FeNiGeSi [P2_1]
functional: GGA-PBE
V/N: 12 Å³/atom

LaYO3 [P3m1], under 20 GPa
functional: GGA-PBEsol
V/N: 13 Å³/atom

MoSeTe [P3m1], -0.75% equibiaxial strain in (0001)
functional: PBE+D3(BJ)
V/N: 22 Å³/atom

Ru [Fm-3m]
functional: LDA
V/N: 13 Å³/atom
measured: Ru (P63/mmc): volume 13.57 Å³/atom (diffraction)

ZrN [F-43m]
functional: SevenNet-0 (machine-learned potential)
V/N: 16 Å³/atom
measured: ZrN (Fm-3m): volume 11.99 Å³/atom (diffraction)

rutile SnO2 [P4_2/mnm]
functional: GGA-PBEsol
V/N: 12 Å³/atom
measured: volume 11.91 Å³/atom (diffraction)

Ru2B3 [P6_3/mmc]
functional: GGA-PBE
V/N: 9 Å³/atom
measured: volume 9.36 Å³/atom (diffraction)

delafossite CuAlO2 [R-3m], -1.6% biaxial strain in the (0001) plane
functional: GGA-PBEsol
V/N: 10 Å³/atom
measured: unstrained CuAlO2 (R-3m): volume 10.04 Å³/atom (diffraction)

ordered Al2.5In0.5N2As [Cm]
functional: PET-MAD-S 1.6 (machine-learned potential)
V/N: 15 Å³/atom

Ga2NP [P-4m2], -1.2% uniaxial strain along [100]
functional: GGA-PBE
V/N: 16 Å³/atom

Fe7Ni [P-6m2]
functional: EAM (force field)
V/N: 12 Å³/atom

RuCoNi2Si8 [Cmmm]
functional: SCAN
V/N: 13 Å³/atom

HfZrN2 [C2/m], -1.2% uniaxial strain along [010]
functional: CHGNet 0.3.0 (machine-learned potential)
V/N: 12 Å³/atom

Li2AgSb [Cmcm]
functional: r²SCAN
V/N: 21 Å³/atom
measured: Li2AgSb (F-43m): volume 17.83 Å³/atom (diffraction)

ordered Sn0.75Ge0.25O2 [I-42m]
functional: SevenNet-l3i5 (machine-learned potential)
V/N: 11 Å³/atom

Co5AgNi4 [P3m1]
functional: PET-OMat-S (machine-learned potential)
V/N: 12 Å³/atom

MgSiN2 [P-6m2]
functional: r²SCAN+D3(BJ)
V/N: 10 Å³/atom

ordered PbHf0.5Ti0.5O3 [Fm-3m]
functional: GGA-PBEsol
V/N: 13 Å³/atom

TiCo [Pm-3m]
functional: GGA-PBE
remark: not the ground state
V/N: 13 Å³/atom

ordered Cd0.5Zn0.5S0.5Se0.5 [P3m1]
functional: LDA
V/N: 23 Å³/atom

AgCdN [P-6m2]
functional: GGA-PBEsol
V/N: 18 Å³/atom

γ-TiAl [P4/mmm]
functional: r²SCAN
V/N: 16 Å³/atom

Tl4Au6S5 [P31m]
functional: GGA-PBEsol
V/N: 25 Å³/atom

ordered Ge0.5Si0.5O2 [P321], +2% equibiaxial strain in (0001)
functional: rigid-ion Morse (force field)
V/N: 19 Å³/atom